In the lab, MgZn2O3 (alloy, P63mc) shows a band gap of 3.99 eV (film, optical transmission). With HSE06 hybrid DFT, we obtain for magnesium zinc oxide (MgZn2O3) [Cmc21] a theoretical least direct gap of 3.46 eV. Calculations on AgCuSb2S4 [Pmc21] with HSE06 hybrid DFT yield a theoretical least direct gap of 1.68 eV. With HSE06 hybrid DFT, we obtain for WMoO6 [P21/m] a theoretical least direct gap of 3.62 eV and a theoretical band gap with spin-orbit coupling of 2.64 eV. With HSE06 hybrid DFT, we obtain for Sb2O4(SO4) [P-1] a theoretical least direct gap of 3.88 eV, a theoretical band gap with spin-orbit coupling of 3.86 eV, a density of 4.65 g/cm³ and an energy above competing phases of -25 meV/atom. With HSE06 hybrid DFT, we obtain for barium mercury selenide (BaHgSe) [P63/mmc] a theoretical least direct gap of 0.70 eV and a theoretical band gap with spin-orbit coupling of 0.54 eV. With HSE06 hybrid DFT, we obtain for MgTe2O5 [Pbcn] a theoretical least direct gap of 3.34 eV and a theoretical band gap with spin-orbit coupling of 3.29 eV. Calculations on magnesium tetraboride (MgB4) [Pnma] with HSE06 hybrid DFT yield a theoretical least direct gap of 1.11 eV. Measurements on In0.8Ga0.2As (alloy, zinc blende, F-43m) find a band gap of 0.55 eV (film, 77 K, photoluminescence). With HSEsol, we obtain for ordered In0.8Ga0.2As [R3m] a theoretical least direct gap of 0.35 eV, a theoretical band gap with spin-orbit coupling of 0.22 eV and a density of 5.65 g/cm³. Calculations on silver magnesium indium sulfide (AgMg2InS4) [I-42m] with HSE06 hybrid DFT yield a theoretical least direct gap of 2.85 eV and a theoretical band gap with spin-orbit coupling of 2.84 eV. With HSE06 hybrid DFT, we obtain for CsPrF4 [R-3m] (remark: 4f levels left out) a theoretical least direct gap of 8.76 eV. With HSE06+D3, we obtain for Ba3Ag(PF6)8 [Amm2] a theoretical least direct gap of 2.74 eV and a density of 3.24 g/cm³. With r2SCAN meta-GGA, we obtain for YSb3S4Br4 [Pm] a theoretical least direct gap of 1.59 eV and a theoretical band gap with spin-orbit coupling of 1.48 eV. With HSE06 hybrid DFT, we obtain for Ca9Si4O16(O2) [P21] a theoretical least direct gap of 5.21 eV, a density of 2.84 g/cm³ and an energy above competing phases of 58 meV/atom. Calculations on Ba3CaAl8O16 [P-31m] with HSE06 hybrid DFT yield a theoretical least direct gap of 6.16 eV. With HSE06 hybrid DFT, we obtain for lithium yttrium germanide (LiYGe) [F-43m] a theoretical least direct gap of 1.13 eV and a theoretical band gap with spin-orbit coupling of 1.11 eV. With HSE06 hybrid DFT, we obtain for RbGa2AlF8 [Cmme] a theoretical least direct gap of 5.45 eV and a theoretical band gap with spin-orbit coupling of 5.38 eV.